First-principles data

crystal, space group, system, method, remark, result, experiment
zinc-blende BiGa, "F-43m, no. 216", uniaxial strain ε = -1.6% along [001], r²SCAN, -, atomic volume 31.9 A^3/atom, -
ordered Mg0.4Zn0.6O, "Cm, no. 8", "+2.4% biaxial strain parallel to (001), zero out-of-plane strain", r²SCAN, -, m_e* 0.27 m_0, -
sphalerite-type CdSe, -, -, HSE06@PBE, -, calculated VBM–CBM gap 1.37 eV, "band gap 1.7 eV (zincblende, 300 K)"
Sn2HfSiO8, "Cmmm, no. 65", (001)-plane biaxial strain: +1.5%, GGA-PBEsol, -, longest center-to-vertex distance in the Sn coordination polyhedron 2.111 Å; lattice strain Δd/d_0 of the (001) planes -0.884 %, -
ordered Si0.5Ge0.5, "P-6m2, no. 187", uniaxial strain ε = -1.6% along [11-20], GFN1-xTB (tight binding), without LO-TO splitting, highest phonon wavenumber at q = 0 (without LO–TO splitting) 445 cm⁻¹, "Si0.5Ge0.5 (diamond-type random alloy, Fd-3m): highest zone-centre phonon 490 cm⁻¹ (film, 300 K, Raman scattering)"
IrNi3Si4, Pm, -, MACE-MPA-0 (machine-learned potential), without LO-TO splitting, highest phonon wavenumber at q = 0 (without LO–TO splitting) 393 cm⁻¹, -
GaB3As2Sb2, "P3m1, no. 156", +1.6% axial strain along [0001] at fixed cross-section, GGA-PBEsol, -, average nearest-neighbor distance 2.191 Å; minimum distance from As to its nearest neighbors 2.098 Å; longest center-to-vertex distance in the As coordination polyhedron 2.359 Å, -
PtSn2ZrSe8, "C2/m, no. 12", -, WC, doubtful: the gap is so narrow that the bands may be crossed or inverted, calculated VBM–CBM gap 0.14 eV, -
Cs2Rb2Cl3Br, P4mm, +0.8% biaxial strain in the (100) plane, PET-MAD-S 1.6 (machine-learned potential), -, energy difference ΔE with respect to the unstrained lattice 0.447 meV atom⁻¹; mean in-plane stress (negative in compression) 0.267 GPa, -
Ni2PCl, "P-4m2, no. 115", "+3% biaxial strain parallel to (001), zero out-of-plane strain", GGA-PBE, -, energy difference ΔE with respect to the unstrained lattice 11.20 meV atom⁻¹; mean in-plane stress (negative in compression) 3.757 GPa, -
NbWSiGe, "Pmm2, no. 25", -, GGA-PBEsol, -, mean density of states in a window of roughly ±0.2 eV centred on E_F 0.508 states/eV per atom, -
half-Heusler SnPdZr, -, (111)-plane biaxial strain: -0.75%, GGA-PBE, -, a-axis lattice constant 6.371 Å; ρ_calc 8.125 g/cm³; average nearest-neighbor distance 2.753 Å; minimum distance from Sn to its nearest neighbors 2.754 Å; longest center-to-vertex distance in the Sn coordination polyhedron 2.773 Å; lattice strain Δd/d_0 of the (111) planes 0.576 %, "unstrained SnPdZr (AgAsMg type, F-43m): a = 6.321 Å (powder), density 8.32 g/cm³ (powder, X-ray density)"
Nb2TiN3, "C2/c, no. 15", -, r²SCAN, -, atomic volume 10.4 A^3/atom, -
GeSi2O6, "C222, no. 21", 3 GPa, HSE06, -, calculated minimum vertical band gap 6.705 eV, -
HfTi3Si8, Imm2, +3% shear strain between [001] and [010], GGA-PBE, -, average nearest-neighbor distance 2.508 Å; minimum distance from Hf to its nearest neighbors 2.657 Å; longest center-to-vertex distance in the Hf coordination polyhedron 2.902 Å, -
TiZr2HfO8, "I-42m, no. 121", -, optB88-vdW, -, m_e* 2.98 m_0, -
Sc3Li2NaN3Cl3, "Cm, no. 8", (010)-plane biaxial strain: +1.2%, HSE06, -, calculated VBM–CBM gap 4.75 eV, -
cubic Laves phase Cr2Nb, -, (001)-plane biaxial strain: +1.2%, PET-OMAD-S (machine-learned potential), -, energy difference ΔE with respect to the unstrained lattice 1.382 meV atom⁻¹; mean in-plane stress (negative in compression) 1.434 GPa, -
InBa2SbSe5, "Cmc21, no. 36", -, HSE06@PBE, -, calculated VBM–CBM gap 1.36 eV, band gap 1.92 eV (powder)
Al4Mn, "Im-3m, no. 229", -, GGA-PBEsol, -, net magnetic moment μ 0.00 Bohr magnetons per atom, -
In4Cu3Ni5, "P3m1, no. 156", +2% axial strain along [0001] at fixed cross-section, LDA, -, mean density of states in a window of roughly ±0.4 eV centred on E_F 0.563 states/eV per atom, -
Hf4Zr2C3N3, Cm, -2.4% biaxial strain in the (010) plane, MACE-MPA-0 (machine-learned potential), -, energy difference ΔE with respect to the unstrained lattice 25.76 meV atom⁻¹; mean in-plane stress (negative in compression) -14.56 GPa, -
ordered Zr0.5Ti0.5O2, "P-4m2, no. 115", 5 GPa, GGA-PBE, doubtful, hole eff. mass (directional harmonic avg.) 1.161 m_0, -
rock-salt SrSe, "Fm-3m, no. 225", uniaxial strain ε = +2.4% along [001], GGA-PBEsol, without LO-TO splitting, highest phonon wavenumber at q = 0 (without LO–TO splitting) 141 cm⁻¹, unstrained SrSe (Fm-3m): zone-centre TO phonon 141 cm⁻¹